Within HSE06@PBE, trigonal GeBi2Sb2Te7 (space group P-3m1) (-1.5% strain applied along the [11-20] axis) is found to have a theoretical minimum direct band gap of 0.479 eV.
AgCdF3 (space group Pm-3m) was studied in HSE06, where its theoretical minimum direct band gap equals 4.546 eV.
Within r²SCAN, orthorhombic Sn2Si4C3Ge3 (space group Pmm2) ((010) biaxial strain, ε = +1%) (remark: doubtful: the gap is so narrow that the bands may be crossed or inverted) is found to have a theoretical minimum direct band gap of 0.133 eV.
Within r²SCAN, C10HgMn2O10 (space group P-1) (+1.5% biaxial strain in the (010) plane) is found to have a theoretical minimum direct band gap of 3.105 eV.
Within PBEsol, cubic Ag15P4S16Cl3 (space group I-43d) ((110) biaxial strain, ε = +3%) (remark: doubtful: the cells may differ in a second way, such as a distortion that only some of them made, so their differences needn't come from the stated change) is found to have a theoretical minimum direct band gap of 1.133 eV.
Within HSE06, monoclinic Cu3AgGa2Al2Te8 (space group C2) ((001) biaxial strain, ε = +1.6%) is found to have a theoretical minimum direct band gap of 0.862 eV, a strain-induced change in total energy of 6.097 meV per atom and a mean in-plane stress σ∥ (positive = tensile) of 1.920 GPa.
Within HSE06, chalcopyrite CuGaSe2 is found to have a theoretical minimum direct band gap of 1.425 eV and a median photon energy of the optical transitions of 5.894 eV. Experiment gives it a band gap of 1.68 eV (chalcopyrite, 300 K).
ZnSbSe2I (space group C2/m) (on the lattice of CdSbSe2I) was studied in HSE06, where its theoretical minimum direct band gap equals 1.929 eV.
rhombohedral KZn4P3 (space group R-3m) was studied in PBEsol, where its theoretical minimum direct band gap equals 0.442 eV.
1T-TiS2 (space group P-3m1) (+2% uniaxial strain along [0001], other dimensions held) was studied in sX-LDA, where its theoretical minimum direct band gap equals 1.091 eV.
triclinic C4H6Cl10Ge4 (space group P-1) (+0.5% strain applied along the [010] axis) was studied in HSE06+D3, where its theoretical minimum direct band gap equals 5.397 eV, its strain-induced change in total energy equals -0.006 meV per atom and its uniaxial tensile stress (negative in compression) equals -0.005 GPa.
Within r2SCANh, thortveitite-type Sc2Si2O7 (at a pressure of 2.5 GPa) is found to have a theoretical minimum direct band gap of 6.240 eV.
monoclinic Na2ScBiSe2S2 (space group P2/m) was studied in MS2, where its theoretical minimum direct band gap equals 2.084 eV.
Within BEEF-vdW, B-Ta2O5 (space group C2/c) (+2% biaxial strain in the (100) plane) is found to have a theoretical minimum direct band gap of 3.365 eV. Measurements on unstrained Ta2O5 (Amm2) find a band gap of 4.0 eV (powder, diffuse reflectance).
Within HSE06, tetragonal Na2H4InO4Cl (space group P4/nmm) is found to have a theoretical minimum direct band gap of 5.269 eV.
Within MN12-SX, triclinic C7H5Br2NO2 (space group P-1) (-1.5% strain applied along the [001] axis) is found to have a theoretical minimum direct band gap of 3.809 eV.